Computed values

## Sn3Si5 (P-43m, no. 215), under uniaxial strain of -2.4% in the [111] direction
MACE-MPA-0 (machine-learned potential) results
average volume per atom: 25.4 Å^3/atom

## SiC (silicon carbide) (P6_3/mmc, no. 194), at p = 4 GPa
rev-vdW-DF2 results
dilatation ΔV/V: -9.002 %

## Ge3Si5 (Cm, no. 8), +3% (100) biaxial strain
PET-OMat-S (machine-learned potential) results
elastic strain energy: 19.11 meV/atom
average in-plane normal stress (+ tensile, − compressive): 4.339 GPa

## Hf4SeS3Te4, sheet
DFT-PBEsol results
DOS within ~0.2 eV of E_F: 0.195 states/eV per atom

## SiGe5N8 (Pm)
DFT-PBE results
average electron effective mass: 0.28 m_0

## RuCoAl2 (P4/mmm, no. 123)
revPBE results
elastic tensor component C13: 125.8 GPa
elastic tensor component C33: 303.5 GPa
elastic tensor component C44: 124.1 GPa
isotropic Poisson ratio (VRH): 0.251
polycrystalline longitudinal sound velocity: 6.829 km s⁻¹
polycrystalline transverse sound velocity: 3.936 km s⁻¹

## In3PAs2 (I-4m2)
mBJ results
orientationally averaged effective hole mass (harmonic average): 0.127 m_0

## rock-salt TiC (Fm-3m)
DFT-r2SCAN results
average volume per atom: 10.2 Å^3/atom
measured: volume = 10.13 Å³/atom (diffraction)

## WMoAl10 (P312)
revPBE+SOC results
DOS within ~0.4 eV of E_F: 0.193 states/eV per atom

## Mn7FeNi8 (Fmmm, no. 69)
DFT (LDA) results
DOS within ~0.4 eV of E_F: 0.934 states/eV per atom
spin polarization near the Fermi level: -42.75 %
maximum local spin moment: 3.408 μB

## D019 Ti3Ga (P63/mmc), +1.5% uniaxial strain along [11-20], other dimensions held
WC results
theoretical VBM–CBM gap: 0.00 eV

## In3Al2BN6 (Cm, no. 8)
AM05 results
theoretical E_g^dir: 1.102 eV

## W4MoN5 (P-6m2, no. 187), under uniaxial strain of +2% in the [0001] direction
DFT-PBEsol results
average lateral strain: -0.580 %

## Fe5Co4Pd (P4/mmm, no. 123), +1% (001) biaxial strain
DFT-PBEsol results
average volume per atom: 11.5 Å^3/atom

## gamma titanium aluminide, at p = 6 GPa
PET-OMAD-S (machine-learned potential) results
wavenumber of the lowest-lying optical phonon at the Brillouin zone centre (negative if imaginary): 287.5 1/cm

## HfTi3Si4 (Pm, no. 6)
DFT-PBEsol results
average volume per atom: 15.1 Å^3/atom

## Mg2SbBr (R-3m, no. 166)
PET-OMat-S (machine-learned potential) results
average volume per atom: 27.1 Å^3/atom

## Ge3N4 (germanium nitride) (P31c, no. 159), +2% (0001) biaxial strain
DFT-PBEsol results
elastic strain energy: 10.86 meV/atom
average in-plane normal stress (+ tensile, − compressive): 6.958 GPa

## WAl3 (I4/mmm, no. 139)
DFT-PBEsol results
average volume per atom: 14.9 Å^3/atom

## W3MoO12 (P4mm), +2% biaxial strain in the (001) plane
HSE06@PBE results
theoretical VBM–CBM gap: 1.77 eV

## VSSe, sheet, strained -0.5% along both in-plane axes
DFT-HSE06 results
theoretical VBM–CBM gap: 1.05 eV

## SmB5P (P4mm, no. 99), under uniaxial strain of +1.2% in the [001] direction
DFT-PBE results
theoretical VBM–CBM gap: 0.00 eV

## Ga3Li (Pm-3m), -1.6% biaxial strain in the (111) plane
DFT (LDA) results
remark: doubtful
mean Fermi velocity ⟨v_F⟩: 12.56 10⁵ m/s

## Sr2ScNbO6 (Amm2, no. 38)
DFT-PBE results
average electron effective mass: 0.94 m_0

## Cd2SeTe (R3m, no. 160)
DFT-PBE results
E − E(P-4m2): 3.68 meV/atom

## AgCuPtSn (F-43m, no. 216)
DFT (LDA) results
DOS within ~0.2 eV of E_F: 0.339 states/eV per atom
mean Fermi velocity ⟨v_F⟩: 9.702 10⁵ m/s

## CuAu-I-type Ga2AsSb, +1.2% (001) biaxial strain
DFT-PBEsol results
remark: without LO-TO splitting
ω_max(Γ): 238 1/cm

## CdSnP2 (cadmium tin phosphide) (I-42d, no. 122), same cell size and shape as ZnSnP2
DFT-r2SCAN results
theoretical VBM–CBM gap: 1.46 eV
measured: unstrained CdSnP2 (I-42d): band gap = 1.2 eV

## In2Ga2AlP5 (C222, no. 21)
GFN1-xTB (tight binding) results
average volume per atom: 23.5 Å^3/atom

## CuGaTe2 (I41/amd)
DFT-PBE results
enthalpy of formation: -0.05 eV atom⁻¹
measured: CuGaTe2 (I-42d): formation enthalpy = -168.2 kJ/mol

## BaSr2Sn3O9 (P4/mmm), +0.8% biaxial strain in the (001) plane
rigid-ion Morse (force field) results
average volume per atom: 13.8 Å^3/atom

## Ti2CuAl (P4/mmm, no. 123)
EAM (force field) results
elastic tensor component C44: 45.17 GPa
isotropic Poisson ratio (VRH): 0.358
polycrystalline longitudinal sound velocity: 4.973 km s⁻¹
polycrystalline transverse sound velocity: 2.342 km s⁻¹
Θ_D (elastic): 311.2 K